1. SnMoS4 (space group P-6m2), -1% biaxial strain in the (0001) plane: LDA (VWN) (remark: doubtful: the gap is so narrow that the bands may be crossed or inverted) calculated minimum vertical band gap 1.117 eV
2. KLiH2S2 (space group P-4m2): PBE0@PBE calculated minimum vertical band gap 4.931 eV
3. ZrSiC2 (space group R3m): PBE0 calculated minimum vertical band gap 2.425 eV
4. CaHf2O5 (space group Cmcm): mBJ calculated minimum vertical band gap 6.449 eV
5. PbGeSi14 (space group P-42m), uniaxial ε_[001] = +1.6%, ε⊥ = 0: TASK calculated minimum vertical band gap 0.368 eV
6. Ga2PAs (space group P3m1): HSE03 calculated minimum vertical band gap 1.342 eV [experiment: GaP0.5As0.5 (alloy, F-43m): smallest direct gap 2.04 eV (polycrystal, 1e+17 carriers per cm³, 300 K, electroreflectance)]
7. Li2GeO3 (space group Cmc21): HSE06@PBE calculated minimum vertical band gap 5.599 eV [experiment: optical gap 6.0 eV]
8. 2H-WS2 (space group P63/mmc): r²SCAN+rVV10 calculated minimum vertical band gap 1.898 eV [experiment: smallest direct gap 1.98 eV (300 K, A exciton transition energy, exciton binding not added)]
9. Mo4S3Se4Te (space group Cm), +1.6% uniaxial strain along [010]: LDA calculated minimum vertical band gap 1.014 eV
10. Rb2HfF6 (space group P-3m1): GGA-PBEsol calculated minimum vertical band gap 6.998 eV
11. Ge3SiO8 (space group Immm): LDA calculated minimum vertical band gap 2.563 eV
12. Ge3Si3N8 (space group C2), +2.4% uniaxial strain along [001]: HSE06@PBE calculated minimum vertical band gap 4.811 eV